Computed values

SrCa2F6 (space group I4/mmm), +1% (001) biaxial strain
functional: r2SCAN+D3(BJ)
lowest zone-centre optic mode frequency (negative when imaginary): 103.5 cm⁻¹
⟨ε_∞⟩: 2.181
static refractive index n(0) averaged over directions: 1.477
birefringence n_∥ − n_⊥ relative to the optic axis: -0.003

Ti4SiPd (space group P-6m2)
functional: WC
N(E) within ~0.2 eV of E_F: 0.936 states/eV per atom

Ag2Mn3VO8 (space group R-3m)
functional: DFT (PBEsol)
crystallographic density D_x: 6.060 g cm⁻³
average distance from each atom to its closest neighbor: 1.977 Å
unit-cell parameter a: 5.951 Å
cell length c: 14.99 Å
average of the 4 shortest interatomic distances from the Ag site: 2.154 Å

Al2PAs (space group R3m), +1% biaxial strain in the (0001) plane
functional: PET-MAD-S 1.6 (machine-learned potential)
E_strain: 2.188 meV/atom
direction-averaged in-plane stress σ_ip (positive for tension): 1.602 GPa

TiO2 (space group Fd-3m), +2.25% (001) biaxial strain
functional: HSE06 hybrid DFT
calculated bandgap: 4.9 eV
experiment: unstrained TiO2 (phase not stated): band gap 3.2 eV

B2 HfPt (space group Pm-3m)
functional: CHGNet 0.3.0 (machine-learned potential)
elastic constant C11: 187.8 GPa
elastic constant C12: 191.7 GPa
elastic constant C44: 15.99 GPa

Pt2ZnCoO4 (space group P2/m)
functional: DFT (PBEsol)
E_f: -0.9 eV per atom

TiWZn6 (space group P4/mmm)
functional: DFT-LDA
N(E) within ~0.2 eV of E_F: 0.352 states/eV per atom

IrAg3N (space group Pm-3m)
functional: DFT (PBE)
remark: doubtful
net magnetization: 0.1 Bohr magnetons per atom

ordered Hg0.8Mg0.2Se0.2Te0.8 (space group R3m)
functional: PET-OMAD-S (machine-learned potential)
elastic constant C44: 8.77 GPa

ordered LiTa0.5Nb0.5O3 (space group R3), external pressure of 8 GPa
functional: DFT (PBEsol)
unit-cell parameter a: 5.030 Å
cell length c: 13.59 Å
crystallographic density D_x: 6.418 g cm⁻³
average distance from each atom to its closest neighbor: 1.908 Å
minimum distance from Nb to its nearest neighbors: 1.890 Å
first-shell Nb bond distance (max.): 2.057 Å

chalcopyrite MgSiN2, -3.6% (001) biaxial strain
functional: HSE06@PBE
calculated bandgap: 4.8 eV
experiment: unstrained MgSiN2 (wurtzite-type superstructure, orthorhombic, Pna21): band gap 5.6 eV (powder, X-ray absorption and emission spectroscopy)